PBEsol+SOC gives Mn2InN [No. 194] (remark: not the ground state) a net magnetization of 0.8 μB/atom.
EV93 gives ordered Ga0.5Al0.5P0.5As0.5 [No. 25] (at 3 GPa) a mean clamped-ion dielectric constant of 8.905 and a direction-averaged n(0) of 2.984.
r2SCAN predicts that Zn3SeTe2 [No. 119] (remark: without LO-TO splitting) has a highest Γ-point phonon frequency of 207 cm⁻¹.
rev-vdW-DF2 predicts that SnPbSeTe [P4/nmm] (-1.5% biaxial strain in the (001) plane) has a half-trace of the in-plane stress tensor (compression negative) of -2.164 GPa.
HSE06+D3(BJ) gives Na2La2BiCl5 [I4/mmm] an electron band mass of 0.18 mₑ.
HSE06 gives SrPb4Se4S [No. 71] ((100) in-plane biaxial strain of -3%, no out-of-plane cell relaxation) an avg. NN distance rNN of 2.978 angstrom, a minimum distance from Se to its nearest neighbors of 2.979 angstrom and a maximum distance from Se to its first-shell neighbors of 3.051 angstrom.
PBEsol gives Cd3GeS3Te [No. 38] (biaxially strained by -3% in the (001) plane) an electron band mass of 0.29 mₑ.
r2SCAN+D3(BJ) gives montroydite (HgO) [No. 62] (-1.5% [100] uniaxial strain) a volume of 16 Å³/atom. Measurements on unstrained HgO (Pnma) find a volume of 16.07 Å³/atom (diffraction).
GW (G₀W₀@HSE06) gives C3H5N9 [No. 2] (biaxially strained by -3% in the (001) plane) a computed lowest direct bandgap of 6.885 eV.
r2SCAN+rVV10 predicts that CsMnSb [No. 129] (remark: doubtful: it includes the strain energy of another functional's geometry) has a formation energy per atom of -0.5 eV per atom.
HSE06+D3(BJ) gives C18H16S2 [No. 14] (at 3 GPa) (remark: doubtful: the cell isn't fully relaxed) a computed lowest direct bandgap of 3.350 eV and a hole effective mass (harmonic mean over directions) of 2.608 mₑ.
PET-OMat-S (machine-learned potential) gives Zr3TaGa2C2 [No. 164] a shear modulus (VRH average) of 83.82 GPa, a Young's modulus (Voigt–Reuss–Hill average) of 207.5 GPa, an elastic tensor component C11 of 250.8 GPa, an elastic tensor component C12 of 82.45 GPa, an elastic tensor component C13 of 76.76 GPa and an elastic tensor component C33 of 217.3 GPa.
r2SCAN gives CaB4O7 [No. 63] (biaxially strained by +3.6% in the (001) plane) a maximum distance from B to its first-shell neighbors of 1.864 angstrom and a perpendicular strain ε⊥ along the (001) normal of -2.041 %.
r2SCAN gives Sr2MnReO6 [No. 225] (remark: doubtful) an a-axis length of 7.920 angstrom, a volumetric mass density of 6.851 g/cm³, an avg. NN distance rNN of 2.122 angstrom, a minimum distance from Sr to its nearest neighbors of 2.800 angstrom and a maximum distance from Sr to its first-shell neighbors of 2.800 angstrom.
MACE-MPA-0 (machine-learned potential) predicts that WRuCu [No. 107] (at the lattice parameters of NbRuCu) has an elastic tensor component C11 of 112.5 GPa, an elastic tensor component C12 of 160.8 GPa, an elastic tensor component C13 of 106.0 GPa, an elastic tensor component C33 of 250.3 GPa and an elastic tensor component C44 of 75.61 GPa.
r2SCAN gives P4Ta2O11 [No. 2] a volumetric mass density of 4.269 g/cm³, an avg. NN distance rNN of 1.696 angstrom, an a-axis length of 7.273 angstrom, a unit-cell parameter b of 7.279 angstrom, a cell parameter along the c axis of 9.858 angstrom and a mean first-shell distance ⟨R⟩ for the P site of 1.822 angstrom.